DFT results

We ran hybrid DFT (HSE06) on PdPtSn₂ (Pmn2₁) and found that its volume is 19 Å³ per atom. When L10 PtPd is calculated with DFT (r2SCAN), the volume is 15 Å³ per atom. We ran vdW-DF-cx on Au2CuSn (R3m) and found that its volume is 19 Å³ per atom. When YRu₂Ga₂B (P4/mmm) is calculated with MS2, the volume is 15 Å³ per atom. When LaGaOSe₂ (Aem2) is calculated with PBE0, the volume is 22 Å³ per atom. We ran PET-MAD-S 1.6+D3(BJ) (machine-learned potential) on MgZnO2 (I41/amd) (-0.75% biaxial strain in the (001) plane) and found that its volume is 9 Å³ per atom. When MoSTe (Cm) (+1.5% uniaxial strain along [010]) is calculated with PET-OMat-S+D3(BJ) (machine-learned potential), the volume is 21 Å³ per atom. We ran DFT (PBEsol) on Ga3B4Sb7 (R3m) and found that its volume is 22 Å³ per atom. Measurements on unstrained Ni2B (I4/mcm) find a volume of 8.82 Å³/atom (diffraction). When Ni₂B (I4/mcm) (-1.2% strain applied along the [001] axis) is calculated with hybrid DFT (HSE06), the volume is 8 Å³ per atom. When MgAgSe₂O₆ (C2/m) is calculated with SevenNet-l3i5 (machine-learned potential), the volume is 16 Å³ per atom. When NiGe₂ (I4/mcm) is calculated with DFT (PBEsol), the volume is 14 Å³ per atom. When HfNb₅Pd₂ (Immm) is calculated with r²SCAN+SOC, the volume is 18 Å³ per atom.